crystal  symmetry  system  method  V/N [Å³/atom]  lab value
CuGa2O4 (copper(II) gallate)  I4_1/amd, tetragonal  -  r2SCAN+U  10.2  -
cesium barium manganese phosphide (Cs2BaMn4P4)  I4/mmm, tetragonal  -  r2SCAN+rVV10  23.8  -
Cu2GeO5  P1, triclinic  -  DFT-r2SCAN  12.6  -
indium aluminum niobium selenide (InAlNbSe5)  P1, triclinic  -  r2SCAN+rVV10  25.4  -
vanadium gold beryllium antimonide (VAu5BeSb3)  Pmma, orthorhombic  -  r2SCAN+rVV10  20.4  -
manganese zinc germanide (Mn3Zn2Ge5)  Cmmm, orthorhombic  -  DFT-r2SCAN  17.4  -
Ti3Ni8Zn5  Pm-3m  -  DFT-r2SCAN  12.1  -
barium bismuth tin oxide (Ba3BiSnO4)  P4mm, tetragonal  -  DFT-r2SCAN  21.6  -
AlTa3N6  P21/m  -  DFT-r2SCAN  9.8  -
Ca-Sc-Rh compound CaSc2Rh3  P4/mmm, tetragonal  -  DFT-r2SCAN  17.5  -
silver niobium oxide (Ag2NbO3)  Pmma, orthorhombic  -  DFT-r2SCAN  14.5  -
Li3Pd2Ga4  P-3m1  -  DFT-r2SCAN  14.2  -
Hf-Ti-Re-Au compound HfTiReAu  P4/nmm, tetragonal  -  DFT-r2SCAN  17.1  -
Mn6SiB  Pmc2_1, orthorhombic  -  DFT-r2SCAN  12.4  -
Fe-Zn-Ga compound Fe2ZnGa4  I4/mmm, tetragonal  -  DFT-r2SCAN  14.8  -
InRuO3  R32  -  DFT-r2SCAN  11.6  -
TiCo2Zn  I4/mmm  -  DFT-r2SCAN  12.2  -
magnesium hafnium arsenide (Mg2HfAs)  Pbcm, orthorhombic  -  r2SCAN+rVV10  21.3  -
GeIr2O7  C222_1, orthorhombic  -  r2SCAN+rVV10  10.1  -
hyperkagome Na4Ir3O8  -  -  DFT-r2SCAN  12.1  -
β-trisilicon tetranitride  -  -  DFT-r2SCAN  10.4  volume 10.39 Å³/atom (150 K, diffraction)
yttrium molybdenum nitride (YMo2N3)  P4/mmm, tetragonal  -  DFT-r2SCAN  12.2  -
MoFe3Al6Si2  P4/mmm  -  DFT-r2SCAN  13.0  -
Zn2HfGeO6  P21/c  -  DFT-r2SCAN  12.6  -
Fe-Pd-Al compound FePd2Al3  P-3m1, trigonal  -  DFT (LDA)  12.8  -
Li2SrNiCuN2  Amm2, orthorhombic  -  DFT-r2SCAN  13.6  -
yttrium bismuth indium oxide (YBiIn2O6)  Pbcm, orthorhombic  -  r2SCAN+rVV10  13.8  -
Zr-Al compound Zr3Al  P4_2/n, tetragonal  treated as non-magnetic  DFT-r2SCAN  21.9  Zr3Al (Pm-3m): volume 21.18 Å³/atom (diffraction)
InHfSbS5  Cm, monoclinic  -  r2SCAN+rVV10  24.5  -
CaSiAs2S6  P1, triclinic  -  DFT-r2SCAN  26.1  -
gold hafnium sulfide (Au2HfS3)  P-3m1, trigonal  -  r2SCAN+rVV10  22.7  -
SbI3F6  C2, monoclinic  -  optB86b-vdW  25.2  -